{"compound": "scheelite zirconium orthogermanate", "method": "DFT-PBEsol", "average volume per atom [Å3/atom]": 10.4, "observed": "volume 10.41 Å³/atom (diffraction)"}
{"compound": "Ti2Si", "space_group": "Immm", "method": "PET-OMAD-S (machine-learned potential)", "remark": "doubtful: it relaxed to a cell whose proportions differ from the given one's by over 8%", "average volume per atom [Å3/atom]": 15.0}
{"compound": "BePb4SSe4", "space_group": "R3m", "method": "DFT-HSE06", "average volume per atom [Å3/atom]": 32.6}
{"compound": "CaNi3", "space_group": "R-3m", "method": "DFT-PBEsol", "average volume per atom [Å3/atom]": 16.2}
{"compound": "ScGeSbTe4", "space_group": "R3m", "system": "+3% biaxial strain parallel to (0001)", "method": "rVV10", "average volume per atom [Å3/atom]": 32.4}
{"compound": "chalcopyrite CuBSe2", "method": "DFT-PBEsol", "average volume per atom [Å3/atom]": 16.5}
{"compound": "CuFeP", "space_group": "P4/nmm", "method": "DFT-PBEsol", "average volume per atom [Å3/atom]": 11.7}
{"compound": "AuVZr2N", "space_group": "P4/mmm", "method": "MACE-MPA-0 (machine-learned potential)", "average volume per atom [Å3/atom]": 15.8}
{"compound": "Al3ScN4", "space_group": "Amm2", "system": "-1% biaxial strain parallel to (010)", "method": "DFT-PBEsol", "average volume per atom [Å3/atom]": 11.3}
{"compound": "CuNiSr2", "space_group": "R3m", "method": "DFT-r2SCAN", "average volume per atom [Å3/atom]": 29.9}
{"compound": "Ga4In2NP4As", "space_group": "P1", "method": "MACE-MPA-0+D3(BJ) (machine-learned potential)", "average volume per atom [Å3/atom]": 20.4}
{"compound": "Cd2GeSiAs4", "space_group": "I-4", "method": "DFT-HSE06", "average volume per atom [Å3/atom]": 24.7}